| Formula | Symmetry | Case | observed | Method | Remark | net magnetic moment μ [Bohr magnetons per atom] |
|---|---|---|---|---|---|---|
| AgSnMnTe3 (silver tin manganese telluride) | P2_1/m, No. 11 | (001) slab, 9.3 Å thick film | - | DFT-PBEsol | - | 0.67 |
| CoNiCu4 intermetallic | Cm, No. 8 | - | - | DFT-HSE06 | - | 0.48 |
| β-BiFeO3 | - | - | BiFeO3 (perovskite): saturation moment per atom 0.01 μB (in a saturating field, 5 K, weak ferromagnetism of canted antiferromagnet, epitaxial film, SQUID magnetometry) | DFT-HSE06 | not the ground state | 1.00 |
| UOS | P4/nmm, No. 129 | (100) slab, 9.4 Å thick film | - | DFT-PBEsol | - | 0.63 |
| MgCoO3 (magnesium cobalt oxide) | R-3, No. 148 | (0001) slab, 13.5 Å thick film | - | DFT-HSE06 | - | 0.20 |
| BaFeO6I | P312 | - | - | r2SCAN+rVV10 | not the ground state | 0.56 |
| Fe3Pt | I4/mmm | - | Fe3Pt (Cu3Au (L1_2) type, ordered, Pm-3m): saturation moment per atom 2.2 μB (extrapolated to 0 K, magnetization) | DFT-HSE06 | doubtful: the run may have ended in a false, metastable or unconverged electronic or spin state | 2.39 |
| VCr2Mn intermetallic | F-43m, No. 216 | (110) slab, 6.0 Å thick film | - | r2SCAN+rVV10 | doubtful: the run may have ended in a false, metastable or unconverged electronic or spin state | 1.47 |
| Fe3Pt2Pd intermetallic | P2/m, No. 10 | - | - | DFT-r2SCAN | - | 1.74 |
| L12 FePd3 | Pm-3m, No. 221 | - | saturation moment per atom 1.147 μB (experimental moment per unit cell) | DFT-PBEsol | - | 1.08 |
| Pt4NiCu5 | - | (100) film, about 13 Å thick (on the ordered crystal's own axes), with Co for the outermost Cu | - | DFT-HSE06 | - | 0.45 |
| Mg2MnPd3 intermetallic | P-3m1, No. 164 | (10-10) slab, 7.6 Å thick film | - | DFT-PBEsol | not the ground state | 0.73 |
| Ba2UMnS2O4 | I4/mmm, No. 139 | - | - | DFT-r2SCAN | - | 0.50 |
| MgMnAu2 intermetallic | P4/mmm, No. 123 | (110) slab, 9.1 Å thick film | - | mBEEF | - | 1.14 |
| NiAgCu2 intermetallic | R3m, No. 160 | - | - | r2SCAN+rVV10 | doubtful | 0.08 |
| CaMnRuSi2 (calcium manganese ruthenium silicide) | I-4m2, No. 119 | (100) slab, 7.9 Å thick film | - | HISS | - | 0.75 |